First-principles data

1. ScOBiS2 (P4/nmm, #129): r2SCAN+D3(BJ) average volume per atom 19.9 Å³/atom
2. GeSi3O8 (P3), +1% biaxial strain in the (10-10) plane: DFT (PBE) average volume per atom 17.0 Å³/atom
3. GeC (P3m1, #156): SevenNet-l3i5+D3(BJ) (machine-learned potential) average volume per atom 11.9 Å³/atom
4. Cd3Br4Cl2 (P-1, #2), (100)-plane biaxial strain: -1.2%: rev-vdW-DF2 average volume per atom 27.5 Å³/atom
5. Co2HfPt2 (I4/mmm, #139): DFT (PBEsol) average volume per atom 15.2 Å³/atom
6. BaPbZr2O6 (Cm, #8): DFT (PBEsol) average volume per atom 14.6 Å³/atom
7. AuGa3 (Fm-3m, #225): PBE+D3(BJ) average volume per atom 17.7 Å³/atom
8. Mg3CdO4 (Pm-3m): WC average volume per atom 10.8 Å³/atom
9. TiSi4C5 (R3m), at 6 GPa: GFN1-xTB (tight binding) average volume per atom 10.9 Å³/atom
10. Mo2CoS4 (C2/m, #12): MACE-MPA-0 (machine-learned potential) average volume per atom 15.3 Å³/atom; vs measured: volume 15.82 Å³/atom (diffraction)
11. Ti3Cr3S (Cm, #8), (010)-plane biaxial strain: +0.8%: DFT-LDA average volume per atom 13.3 Å³/atom
12. ordered Cd0.5Zn0.5S (P-4m2, #115): DFT (PBE) average volume per atom 23.0 Å³/atom
13. Sc5Ru3 (P63/mcm): PET-OMat-S (machine-learned potential) average volume per atom 19.0 Å³/atom
14. zinc-blende GaAs (F-43m, #216), (110)-plane biaxial strain: +1%: CHGNet 0.3.0 (machine-learned potential) average volume per atom 24.0 Å³/atom; vs measured: unstrained GaAs (F-43m): volume 22.59 Å³/atom (diffraction)
15. InGaN2 (P3m1), +1.2% biaxial strain in the (0001) plane: DFT (PBEsol) average volume per atom 13.6 Å³/atom
16. Ba2ZrTiO6 (Amm2): SevenNet-l3i5 (machine-learned potential) average volume per atom 14.3 Å³/atom